DFT-PBEsol run on trigonal Cd₂SrSb₂ [No. 164] finished: C44 = 11.80 GPa, VRH Poisson's ratio = 0.312, polycrystalline longitudinal sound velocity = 3.277 km/s, transverse elastic wave velocity in the polycrystal = 1.711 km/s, Debye temperature (elastic) = 184.0 K
PET-OMAD-S (machine-learned potential) run on tetragonal W₂Ta [No. 139] finished: C44 = 99.24 GPa, VRH Poisson's ratio = 0.332, polycrystalline longitudinal sound velocity = 4.497 km/s, transverse elastic wave velocity in the polycrystal = 2.254 km/s, Debye temperature (elastic) = 296.9 K
DFT (LDA) run on BaPb2P2 [P-3m1] finished: C44 = 25.18 GPa, VRH Poisson's ratio = 0.409
PET-OMAD-S (machine-learned potential) run on WSiN2 [P3m1] finished: C44 = 120.4 GPa, VRH Poisson's ratio = 0.286, polycrystalline longitudinal sound velocity = 6.885 km/s, transverse elastic wave velocity in the polycrystal = 3.769 km/s, Debye temperature (elastic) = 573.3 K
PET-OMAD-S (machine-learned potential) run on trigonal Al₂Ru₃Cu [No. 164] finished: C44 = 77.31 GPa, VRH Poisson's ratio = 0.314, polycrystalline longitudinal sound velocity = 6.041 km/s, transverse elastic wave velocity in the polycrystal = 3.148 km/s, Debye temperature (elastic) = 447.0 K
PET-OMAD-S (machine-learned potential) run on hexagonal WC finished: C44 = 271.4 GPa, VRH Poisson's ratio = 0.218, polycrystalline longitudinal sound velocity = 6.717 km/s, transverse elastic wave velocity in the polycrystal = 4.036 km/s, Debye temperature (elastic) = 610.5 K; vs experimental value: C44 = 328 GPa (single crystal, ultrasonic pulse-echo), Poisson's ratio = 0.21 (ceramic, typical value), longitudinal speed of sound = 6.89 km/s (ultrasonic), transverse speed of sound = 4.3 km/s (ceramic, hot-pressed, 2.8 wt% W2C, about 1% porosity), Debye temperature = 621 K (calorimetric, per gram-atom of alloy, low-temperature heat capacity)
DFT-PBEsol run on CsCl-type CaTl [Pm-3m] finished: C44 = 32.67 GPa, VRH Poisson's ratio = 0.256, polycrystalline longitudinal sound velocity = 3.017 km/s, transverse elastic wave velocity in the polycrystal = 1.728 km/s, Debye temperature (elastic) = 188.8 K
PET-OMAD-S (machine-learned potential) run on chalcopyrite InCuSe₂ finished: C44 = 29.91 GPa, VRH Poisson's ratio = 0.350, polycrystalline longitudinal sound velocity = 3.871 km/s, transverse elastic wave velocity in the polycrystal = 1.857 km/s, Debye temperature (elastic) = 215.3 K; vs experimental value: Poisson's ratio = 0.35 (polycrystal, 295 K, from pulse-echo speeds of sound), longitudinal speed of sound = 3.77 km/s (diamond-like, literature experiment), transverse speed of sound = 2.1 km/s (diamond-like, literature experiment), Debye temperature = 221.9 K (chalcopyrite)